[GGA-PBEsol] Al2LuLaO6 (I-42m): cell parameter a = 5.230 Å, unit-cell parameter c = 7.504 Å, mass per unit volume = 7.505 g cm⁻³, mean distance to the closest neighbouring atom = 1.983 Å, shortest Lu–neighbor distance in the first coordination shell = 2.256 Å, maximum distance from Lu to its first-shell neighbors = 2.256 Å
[GGA-PBEsol] In2AlGaAs4 (Pm): cell parameter a = 7.166 Å, length of lattice vector b = 4.142 Å, unit-cell parameter c = 20.45 Å, mass per unit volume = 5.139 g cm⁻³, mean distance to the closest neighbouring atom = 2.495 Å, lattice parameter β (conventional cell) = 90.00 degrees
[PBE+U] NaV6Cu2O12 (P-3): cell parameter a = 9.396 Å, unit-cell parameter c = 3.082 Å
[GGA-PBE] V4Sc3HoSi4 (Pm): cell parameter a = 6.952 Å, length of lattice vector b = 3.650 Å, unit-cell parameter c = 8.117 Å, lattice parameter β (conventional cell) = 90.30 degrees
[DFT-LDA] Cu2SSe (P3m1), ε_biax = -1.5% in the (0001) plane: cell parameter a = 3.728 Å, unit-cell parameter c = 16.79 Å, mass per unit volume = 5.870 g cm⁻³, mean distance to the closest neighbouring atom = 2.234 Å, shortest Cu–neighbor distance in the first coordination shell = 2.184 Å, maximum distance from Cu to its first-shell neighbors = 2.330 Å
[GGA-PBE] CuS2 (Pnnm): cell parameter a = 4.719 Å, length of lattice vector b = 5.860 Å, unit-cell parameter c = 3.628 Å, mass per unit volume = 4.226 g cm⁻³, mean distance to the closest neighbouring atom = 2.176 Å, shortest S–neighbor distance in the first coordination shell = 2.034 Å [lab value: CuS2 (pyrite type, Pa-3): density = 4.24 g/cm³]
[GGA-PBEsol] CaCNSb (R3m): cell parameter a = 4.227 Å, unit-cell parameter c = 17.50 Å, mass per unit volume = 3.456 g cm⁻³, mean distance to the closest neighbouring atom = 1.742 Å, shortest Ca–neighbor distance in the first coordination shell = 2.546 Å, maximum distance from Ca to its first-shell neighbors = 2.546 Å
[GGA-PBE] Zr10Cr3Ge (Ama2): cell parameter a = 8.701 Å, length of lattice vector b = 15.14 Å, unit-cell parameter c = 8.744 Å
[PBE+D3(BJ)] HfW3S8 (P-6m2), ε_biax = -3% in the (0001) plane: cell parameter a = 3.137 Å, unit-cell parameter c = 24.40 Å, mass per unit volume = 7.875 g cm⁻³, mean distance to the closest neighbouring atom = 2.419 Å, shortest Hf–neighbor distance in the first coordination shell = 2.466 Å, maximum distance from Hf to its first-shell neighbors = 2.466 Å
[GGA-PBE] Al9Ir2 (P21/c): cell parameter a = 6.398 Å, length of lattice vector b = 6.472 Å, unit-cell parameter c = 8.765 Å, mass per unit volume = 5.762 g cm⁻³, mean distance to the closest neighbouring atom = 2.539 Å, lattice parameter β (conventional cell) = 95.02 degrees [lab value: a = 6.378 Å (X-ray diffraction, on the paper's own axes)]
[GGA-PBEsol] SnZnPd2La2 (Pc), ε_biax = +1.2% in the (100) plane: cell parameter a = 5.776 Å, length of lattice vector b = 5.936 Å, unit-cell parameter c = 8.708 Å, mass per unit volume = 8.204 g cm⁻³, mean distance to the closest neighbouring atom = 2.729 Å, shortest La–neighbor distance in the first coordination shell = 3.040 Å
[GGA-PBE] BiCoTe (P2/m), +2.4% strain applied along the [100] axis: cell parameter a = 5.656 Å, length of lattice vector b = 3.811 Å, unit-cell parameter c = 6.398 Å, mass per unit volume = 9.548 g cm⁻³, mean distance to the closest neighbouring atom = 2.591 Å, shortest Bi–neighbor distance in the first coordination shell = 2.668 Å
[GGA-PBEsol] CoPt2Cu2 (R3m): cell parameter a = 2.665 Å, unit-cell parameter c = 31.56 Å, mass per unit volume = 14.79 g cm⁻³, mean distance to the closest neighbouring atom = 2.572 Å, shortest Pt–neighbor distance in the first coordination shell = 2.594 Å, maximum distance from Pt to its first-shell neighbors = 2.665 Å
[GGA-PBE] ZrTi2Cr2N5 (R3m): cell parameter a = 3.061 Å, unit-cell parameter c = 36.13 Å, mass per unit volume = 6.135 g cm⁻³, mean distance to the closest neighbouring atom = 2.119 Å
[GGA-PBE] GeSi5N8 (Pm), +0.8% strain applied along the [100] axis: cell parameter a = 7.779 Å, length of lattice vector b = 2.952 Å, unit-cell parameter c = 7.737 Å, mass per unit volume = 3.511 g cm⁻³, mean distance to the closest neighbouring atom = 1.751 Å, shortest Si–neighbor distance in the first coordination shell = 1.725 Å
[GGA-PBE] ZnMg2O3 (C2/m), ε_biax = +1.5% in the (001) plane: cell parameter a = 13.37 Å, length of lattice vector b = 3.076 Å, unit-cell parameter c = 6.005 Å, mass per unit volume = 4.480 g cm⁻³, mean distance to the closest neighbouring atom = 2.141 Å, shortest O–neighbor distance in the first coordination shell = 2.123 Å
[GGA-PBE] D022 Al3Mo: cell parameter a = 3.808 Å, unit-cell parameter c = 8.396 Å, mass per unit volume = 4.827 g cm⁻³, mean distance to the closest neighbouring atom = 2.692 Å
[GGA-PBE] InNiPr4 (F-43m): cell parameter a = 14.10 Å
[GGA-PBE] Al7Mn2Ca3 (R-3m): cell parameter a = 5.572 Å, unit-cell parameter c = 26.37 Å
[GGA-PBE] Ga5In5NiLa2 (I-4m2): cell parameter a = 4.611 Å, unit-cell parameter c = 29.14 Å, mass per unit volume = 6.749 g cm⁻³, mean distance to the closest neighbouring atom = 2.775 Å, shortest Ni–neighbor distance in the first coordination shell = 2.621 Å, maximum distance from Ni to its first-shell neighbors = 2.622 Å
[PBE+D3(BJ)] ReMo3S8 (Pmm2), -1% strain applied along the [100] axis: cell parameter a = 3.101 Å, length of lattice vector b = 12.06 Å, unit-cell parameter c = 5.461 Å, mass per unit volume = 5.938 g cm⁻³, mean distance to the closest neighbouring atom = 2.389 Å, shortest Mo–neighbor distance in the first coordination shell = 2.392 Å
[GGA-PBE] Co3ScC (Pm-3m): cell parameter a = 3.803 Å, mass per unit volume = 7.060 g cm⁻³, mean distance to the closest neighbouring atom = 2.059 Å
[rev-vdW-DF2] ReTaTe4 (P-3m1), at 6 GPa: cell parameter a = 3.549 Å, unit-cell parameter c = 25.80 Å, mass per unit volume = 10.36 g cm⁻³, mean distance to the closest neighbouring atom = 2.720 Å, average distance from the Te site to its 3 nearest neighbors = 2.721 Å
[GGA-PBE] Ni5Pt (Pmmm): cell parameter a = 2.601 Å, length of lattice vector b = 3.537 Å, unit-cell parameter c = 7.703 Å, mass per unit volume = 11.45 g cm⁻³, mean distance to the closest neighbouring atom = 2.474 Å
[GGA-PBE] Zr2HfCN2 (P3m1): cell parameter a = 3.265 Å, unit-cell parameter c = 7.992 Å, mass per unit volume = 9.022 g cm⁻³, mean distance to the closest neighbouring atom = 2.293 Å
[GGA-PBEsol] NiCo3Fe4 (Pmm2), ε_biax = +1% in the (010) plane: cell parameter a = 2.500 Å, length of lattice vector b = 8.167 Å, unit-cell parameter c = 4.292 Å, mass per unit volume = 8.695 g cm⁻³, mean distance to the closest neighbouring atom = 2.456 Å, shortest Ni–neighbor distance in the first coordination shell = 2.443 Å
[GGA-PBEsol] CuMg3O4 (Pm-3m): cell parameter a = 4.198 Å, mass per unit volume = 4.498 g cm⁻³, mean distance to the closest neighbouring atom = 2.099 Å
[PBE+D3(BJ)] WMoS2Se2 (P3m1), -2% uniaxial strain along [11-20]: cell parameter a = 3.207 Å, unit-cell parameter c = 24.92 Å, mass per unit volume = 7.598 g cm⁻³, mean distance to the closest neighbouring atom = 2.449 Å, shortest Mo–neighbor distance in the first coordination shell = 2.394 Å, maximum distance from Mo to its first-shell neighbors = 2.529 Å
[GGA-PBE] CuLi3O3 (P42/mnm), ε_biax = +3% in the (001) plane: cell parameter a = 9.034 Å, unit-cell parameter c = 3.521 Å, mass per unit volume = 3.060 g cm⁻³, mean distance to the closest neighbouring atom = 1.903 Å, shortest Cu–neighbor distance in the first coordination shell = 1.857 Å, maximum distance from Cu to its first-shell neighbors = 1.906 Å [lab value: unstrained CuLi3O3 (Li3AuO3 type, P42/mnm): a = 8.71, c = 3.58 Å (powder, X-ray diffraction), density = 3.17 g/cm³ (powder)]
[GGA-PBEsol] Pd2GeSi (P21), +2.4% biaxial strain in the (001) plane: cell parameter a = 5.083 Å, length of lattice vector b = 4.832 Å, unit-cell parameter c = 4.929 Å, mass per unit volume = 8.671 g cm⁻³, mean distance to the closest neighbouring atom = 2.507 Å, shortest Pd–neighbor distance in the first coordination shell = 2.458 Å
[GGA-PBEsol] W2Ir3Cu3 (P-4m2), at 15 GPa: cell parameter a = 3.704 Å, unit-cell parameter c = 7.546 Å, mass per unit volume = 18.20 g cm⁻³, mean distance to the closest neighbouring atom = 2.596 Å, average distance from the W site to its 12 nearest neighbors = 2.636 Å
[r2SCAN meta-GGA] ZnCd2Se3 (I-4m2), ε_biax = +2% in the (001) plane: cell parameter a = 4.293 Å, unit-cell parameter c = 17.60 Å, mass per unit volume = 5.396 g cm⁻³, mean distance to the closest neighbouring atom = 2.576 Å, shortest Se–neighbor distance in the first coordination shell = 2.499 Å, maximum distance from Se to its first-shell neighbors = 2.655 Å